Simulation summary

According to LDA, K₄H₂ClBr [No. 10] has an average volume per atom of 25.7 A^3/atom.

At the HSE06 level, CdPdAu6 [I4/mmm] (at 4 GPa) shows an average volume per atom of 17.0 A^3/atom.

At the PET-MAD-S 1.6+D3(BJ) (machine-learned potential) level, WAlO₄ [No. 12] shows an average volume per atom of 9.8 A^3/atom. As measured, it has a volume of 9.78 Å³/atom (diffraction).

At the OFR2 level, YCoAl5 [P4/mmm] (+1% uniaxial strain along [100]) shows an average volume per atom of 16.9 A^3/atom.